Computed values

PET-OMat-S (machine-learned potential) run on MgGeS2 (P4/mmm) finished: modulus of rigidity (Hill average) = 44.52 GPa, Young's modulus (Voigt–Reuss–Hill average) = 109.7 GPa, elastic tensor component C11 = 127.2 GPa, elastic tensor component C12 = 55.78 GPa, elastic tensor component C13 = 25.03 GPa, elastic tensor component C33 = 148.9 GPa
r²SCAN run on anti-Ruddlesden–Popper Ca4Bi2O, +1.5% uniaxial strain along [100] finished: hole conductivity effective mass (directional harmonic mean) = 0.224 m_e, energy difference ΔE with respect to the unstrained lattice = 1.525 meV/atom, uniaxial stress (tension positive) = 1.310 GPa
r²SCAN run on Co1 Gd1 Ge3 (Cmmm, No. 65) finished: net spin moment = 1.51 μ_B/atom
sX-LDA run on A15 Nb3Pt (Pm-3n) finished: theoretical band gap = 0.00 eV [measured: band gap 0 eV (A15, a metal, no gap)]
LDA run on MgZnO2 (R3m) finished: theoretical E_g^dir = 1.514 eV [measured: MgZnO2 (alloy, P63mc): band gap 4.5 eV (film)]
HSE run on chalcopyrite CuBS2 finished: theoretical band gap = 2.77 eV [measured: band gap 3.61 eV (powder, UV-Vis diffuse reflectance)]
r²SCAN run on Ta5 Ti3 (Im-3m, No. 229) finished: V/N = 17.6 Å³ per atom
WC run on UAsTe (P4/nmm) finished: DOS within ~0.2 eV of E_F = 2.536 states/eV per atom, spin polarization near the Fermi level = 87.84 %, highest spin moment of any atom = 2.056 μ_B [measured: UAsTe (UGeTe type, I4/mmm): ordered moment 1.6 μB (for U)]
r2SCAN+D3(BJ) run on alpha-CF4 (C2/c), at 1.5 GPa (remark: doubtful: two programs disagree under rVV10) finished: V/N = 11.1 Å³ per atom [measured: CF4 (C2/c) at ambient pressure: volume 13.32 Å³/atom (diffraction)]
GGA-PBEsol run on lanthanum zirconate (C2/m, No. 12), +1.5% biaxial strain in the (001) plane finished: V/N = 18.1 Å³ per atom [measured: unstrained La2Zr2O7 (Fd-3m): volume 14.35 Å³/atom (diffraction)]
GGA-PBEsol run on ScTiFe2 (P4/mmm) finished: V/N = 13.5 Å³ per atom
r²SCAN run on Mg1 S5 Sn4 (I4/m, No. 87) finished: enthalpy of formation = -0.63 eV atom⁻¹
r²SCAN run on Cd1 Pb1 Se1 Te1 (P4/nmm, No. 129), at 2 GPa finished: change in cell volume = -4.068 %
GGA-PBEsol run on Au1 Co1 Mn2 Sb2 (P-4m2, No. 115) finished: D_calc = 9.227 g/cc, average nearest-neighbor distance ⟨d_NN⟩ = 2.543 Å, a-axis lattice constant = 4.153 Å, lattice constant c = 6.357 Å, ⟨d⟩ from the Co site to its 8 NNs = 2.511 Å
vdW-DF-cx run on Hf2 Mn1 (I4/mmm, No. 139) finished: bulk modulus B_0 = 142 GPa
r2SCAN+D3(BJ) run on C4N4O4Sn (P21/c) finished: ⟨d⟩ from the Sn site to its 4 NNs = 1.989 Å